Simulation summary

Crystal, Symmetry, System, Functional, Remark, Result, observed
Ba₂Ag₆AlGa₃, P6̄m2, -, hybrid DFT (HSE06), -, formation enthalpy -0.2 eV per atom, -
CsRbCaFI3, Imm2, -, MS-B86bl, -, me* 0.39 m_0, -
Rh2SnPb3, Pn-3m, -, hybrid DFT (HSE06), doubtful, "electronic DOS in a window of about ±0.4 eV centered on the Fermi energy 0.423 states/eV per atom; E_mix (ref. RhSn₂ and RhPb₂, both Fm3̄m) 23.31 meV atom⁻¹", -
SnSi₃, P3m1, -, DFT (r2SCAN), -, lowest zone-center optical phonon frequency (negative if imaginary) 41.97 1/cm, -
AlIn3P4, P-43m, "-3% uniaxial strain along [111], other dimensions held", hybrid DFT (HSE06), -, calculated energy band gap 2.1 eV, "AlIn3P4 (alloy, P63mc): band gap 2.05 eV (nanostructure, 300 K, cathodoluminescence)"
Ca₃Se₂Te, P3̄m1, -, SOGGA, -, me* 0.35 m_0, -
TaWSe₃S, Pm, (001) plane strained biaxially by +0.75%, rMS-RPBEl, -, electronic DOS in a window of about ±0.2 eV centered on the Fermi energy 0.465 states/eV per atom, -
orthorhombic OsB2, Pmmn, -, DFT (r2SCAN), -, "electronic DOS in a window of about ±0.2 eV centered on the Fermi energy 0.185 states/eV per atom; directionally averaged bare plasma frequency 4.601 eV; product of resistivity and electron mean free path, averaged over directions 15.74 10⁻¹⁶ Ω m²", -
CdZn6Se7, R3m, -, DFT (PBEsol), -, lowest zone-center optical phonon frequency (negative if imaginary) 25.36 1/cm, -
HfTi₂AlC₄, Pmmm, same cell size and shape as HfZr₂AlC₄, DFT (PBEsol), -, electrical resistivity at 300 K 55 μΩ·cm, -
Ca2GaNbO6, I4/m, -, HSE06+BSE, -, Eb (lowest direct exciton) 0.933 eV; lowest optically allowed excitonic transition energy 4.716 eV; BSE refractive index at 589 nm 2.205, -
Nb3In, Pm-3n, -, PBEsol+DMFT, -, largest long-lived d-shell local moment in the paramagnetic state 0.203 μB; largest instantaneous d-shell moment m_inst 1.756 μB; quasiparticle mass renormalisation 1.154, -